Simulation summary

Formula & Symmetry & System & experiment & Method & Remark & Highest optical phonon frequency at Γ [cm⁻¹] \\
\hline
Sc2ReO5 & P4/n & - & - & r²SCAN+D3(BJ) & without LO-TO splitting & 828 \\
monoclinic Ta$_{2}$FeBiO$_{8}$ & Cm & - & - & PET-OMat-S (machine-learned potential) & without LO-TO splitting & 811 \\
HfSTe & - & sheet & - & PET-MAD-S 1.6 (machine-learned potential) & without LO-TO splitting & 282 \\
rhombohedral BiRbF$_{4}$ & R-3m & - & - & r2SCAN & without LO-TO splitting & 430 \\
wurtzite ZnS & - & - & ZnS (F-43m): highest zone-centre phonon 278 cm⁻¹ (at 16 K, by Raman scattering) & PBEsol & without LO-TO splitting & 336 \\
orthorhombic SnGeO$_{2}$ & Pmn2$_{1}$ & - & - & rVV10 & without LO-TO splitting & 610 \\
GeSiC2 & P3m1 & +3.6% biaxial strain in the (11-20) plane & - & LDA & without LO-TO splitting & 731 \\
monoclinic SnGe & C2/m & (010)-plane biaxial strain: +3% & - & PET-OMat-S (machine-learned potential) & without LO-TO splitting & 148 \\